* GeSe, freestanding sheet: PBEsol calculated electronic band gap 0.9 eV
* Na2SnCl6 (space group P4/mnc): PBE0 calculated electronic band gap 4.7 eV
* Ba3ZrSn2O9 (space group P4/mmm), +2.4% biaxial strain in the (001) plane: PBE0@PBE calculated electronic band gap 3.2 eV
* Ge₅Si₁₁ (space group Pm), +1% biaxial strain parallel to (001), zero out-of-plane strain: PBEsol calculated electronic band gap 0.4 eV
* ZrTiSi₂ (space group P2₁/m), (010) biaxial strain, ε = +0.5%: PBE calculated electronic band gap 0.0 eV
* AlVO3 (space group R3c): LDA calculated electronic band gap 0.0 eV
* La5YO9 (space group R3), +3.6% biaxial strain in the (0001) plane: LDA calculated electronic band gap 3.5 eV
* Sr2ZrTiO6 (space group P4/mbm): r²SCAN calculated electronic band gap 2.4 eV
* NbVN2 (space group Pmm2): WC calculated electronic band gap 0.0 eV
* Al₂AsP (space group P4̄m2): PBE0 calculated electronic band gap 2.6 eV
* wurtzite InP (space group P6₃mc), +2% axial strain along [0001] at fixed cross-section: HSE06@PBE calculated electronic band gap 1.1 eV; vs expt.: InP (P63mc): band gap 1.42 eV (nanostructure, 300 K, photoluminescence)
* hexagonal WC (space group P-6m2), +1% biaxial strain in the (0001) plane: PBEsol calculated electronic band gap 0.0 eV; vs expt.: unstrained WC (P-6m2): band gap 0 eV (a metal, no gap)
* hexagonal La2O3 (space group P-3m1): HSE06@PBE calculated electronic band gap 5.7 eV; vs expt.: band gap 6.0 eV (approximate)
* Cs2PdCl4 (space group P4/mmm): HSE06@PBE calculated electronic band gap 3.3 eV
* GeSb₂Te₄, freestanding sheet: HSE06 (remark: doubtful: the step to a band edge, which was taken from another method's bands, may not hold here) calculated electronic band gap 0.6 eV
* Ag, at 2 gigapascals: PBE calculated electronic band gap 0.0 eV; vs expt.: Ag (Fm-3m) at ambient pressure: band gap 0 eV (a metal, no gap)